How well do first-principles methods describe CePdCd (P-62m)?

Lattice constant a. Calculations give 7.539 Å with PBEsol. In the lab it is 7.681 Å and 7.677 Å.

Lattice constant c. Calculations give 3.977 Å with PBEsol. Experiment gives 4.058 Å and 4.064 Å.